{"formula": "VFeO3", "sg": "R3c", "xc": "HSE", "net magnetization [μB/atom]": 1.4, "measured": "VFeO3 (phase not stated): saturation moment per atom 0.03 μB (4.2 K, at 11 kG, weak net moment, vibrating coil magnetometer)"}
{"formula": "TaNO", "sg": "I4_1md", "case": "-4.5% biaxial strain in the (001) plane, other dimensions held", "xc": "HSE", "computed band gap [eV]": 2.9, "measured": "unstrained TaNO (P21/c): band gap 2.4 eV (powder, diffuse reflectance)"}
{"formula": "Si5C3", "sg": "Amm2", "xc": "HSE", "computed band gap [eV]": 0.0}
{"formula": "silicon(IV) oxide (SiO2)", "sg": "P2_1/c", "case": "-1.5% biaxial strain in the (100) plane", "xc": "DD-r²SCANH", "computed smallest direct gap [eV]": 10.48, "measured": "unstrained SiO2 (P42/mnm): optical gap 8.75 eV (single crystal, 290 K, optical absorption threshold)"}
{"formula": "La2Rh", "sg": "R-3m", "case": "-2.4% biaxial strain in the (0001) plane", "xc": "HSE", "remark": "without LO-TO splitting", "highest optical phonon frequency at Γ [1/cm]": 129}
{"formula": "MgCaO2", "sg": "R-3m", "case": "-0.8% biaxial strain in the (0001) plane", "xc": "SevenNet-l3i5 (machine-learned potential)", "volume per atom [Å³ per atom]": 12}
{"formula": "MgHfZn2", "sg": "Fm-3m", "xc": "BEEF-vdW", "lowest zone-centre optic mode frequency (negative when imaginary) [1/cm]": 135.4}
{"formula": "K2HgSiSe4", "sg": "I-42m", "xc": "vdW-DF2", "volume per atom [Å³ per atom]": 30}
{"formula": "ordered Mg0.25Zn0.75Se0.5Te0.5", "sg": "Pm", "xc": "GGA-PBEsol", "hole effective mass m_h* harmonically averaged over directions [m_e]": 0.222, "Hill-averaged shear modulus G_H [GPa]": 21.67, "Young's modulus (Voigt–Reuss–Hill average) [GPa]": 57.04, "Poisson's ratio (Hill)": 0.316, "longitudinal sound speed in the polycrystalline material [km/s]": 4.000}
{"formula": "BaMgTl2Cl6", "sg": "R-3", "case": "on the lattice of SrMgTl2Cl6", "xc": "DSH", "computed smallest direct gap [eV]": 6.376}
{"formula": "trigonal dilithium hexafluorozirconate", "xc": "r²SCAN", "formation energy per atom [eV per atom]": -3.7}
{"formula": "ordered LaZnAs0.25P0.75", "sg": "Imm2", "xc": "PET-OMat-S (machine-learned potential)", "aggregate shear-wave velocity V_S [km/s]": 2.828, "elastic-constant Debye temperature T_D [K]": 334.8}
{"formula": "ordered Sn0.5Ge0.5TiO3", "sg": "Pm", "xc": "HSE03", "remark": "doubtful: it includes the strain energy of another functional's geometry", "ΔH_mix relative to SnTiO3 (P21/m) and GeTiO3 (P21/m) [meV per atom]": 5.004}
{"formula": "ordered KSn0.5Ge0.5Br3", "sg": "R3", "case": "on the lattice of Ag2SnGeBr6", "xc": "LDA", "computed band gap [eV]": 0.3}
{"formula": "CsCdTlCl6", "sg": "P312", "case": "+0.75% biaxial strain in the (0001) plane", "xc": "GGA-PBEsol", "remark": "without LO-TO splitting", "highest optical phonon frequency at Γ [1/cm]": 241}
{"formula": "Sn2CSi5", "sg": "Cmm2", "xc": "GGA-PBEsol", "volume per atom [Å³ per atom]": 20}
{"formula": "NiAs-type PtSn", "sg": "P6_3/mmc", "xc": "MS-B86bl", "volume per atom [Å³ per atom]": 20, "measured": "volume 19.78 Å³/atom (diffraction)"}
{"formula": "BaSrBiSbO6", "sg": "Cm", "xc": "HSE", "formation energy per atom [eV per atom]": -2.0}
{"formula": "cubic zinc dioxide", "xc": "DD-r²SCANH", "computed band gap [eV]": 5.8, "measured": "ZnO2 (Pa-3): band gap 4.5 eV (nanostructure, optical measurement)"}
{"formula": "Cs2SrCd2S4", "sg": "C2/m", "case": "on the lattice of Cs2SrZn2S4", "xc": "r²SCAN", "computed smallest direct gap [eV]": 2.499}
{"formula": "RuCo2Ag", "sg": "P3m1", "case": "at 6 GPa", "xc": "PET-OMat-S (machine-learned potential)", "volume per atom [Å³ per atom]": 13}
{"formula": "Zr2BTe", "sg": "R-3m", "xc": "r²SCAN", "remark": "without LO-TO splitting", "highest optical phonon frequency at Γ [1/cm]": 499}
{"formula": "ordered In0.2Ga0.8As", "sg": "I-4m2", "case": "on the lattice of InGa4P5", "xc": "r²SCAN", "average nearest-neighbor distance [Å]": 2.385, "average distance from the As site to its 4 nearest neighbors [Å]": 2.401}
{"formula": "BaAu2Si2", "sg": "Fmmm", "xc": "HSE", "DOS within ~0.4 eV of E_F [states/eV per atom]": 0.310, "highest Gamma-point phonon wavenumber of the calculated cell [1/cm]": 314.8}
{"formula": "Sr2ZnAs2", "sg": "P3m1", "xc": "GGA-PBEsol", "formation energy per atom [eV per atom]": -0.8}
{"formula": "LiMoOsAl", "sg": "F-43m", "case": "+2.4% biaxial strain in the (001) plane, other dimensions held", "xc": "HSE", "computed band gap [eV]": 0.0}
{"formula": "Ti2AlN", "sg": "R-3m", "xc": "HSE", "DOS within ~0.2 eV of E_F [states/eV per atom]": 0.300, "mean magnitude of the group velocity on the Fermi surface [10⁵ m/s]": 4.379}
{"formula": "magnesium selenide (MgSe)", "sg": "R3m", "xc": "PET-MAD-S 1.6 (machine-learned potential)", "volume per atom [Å³ per atom]": 26}
{"formula": "In2Al5As6Sb", "sg": "R3m", "xc": "r²SCAN", "volume per atom [Å³ per atom]": 25}
{"formula": "ScAg3As2O8", "sg": "C2/m", "case": "+3% uniaxial strain along [010]", "xc": "B3PW91", "computed smallest direct gap [eV]": 3.138}
{"formula": "ordered CdCl1.5Br0.5", "sg": "Pmm2", "xc": "rVV10", "bulk modulus B [GPa]": 24}
{"formula": "Sr4CdO5", "sg": "I4/mmm", "xc": "HSE", "computed band gap [eV]": 3.1}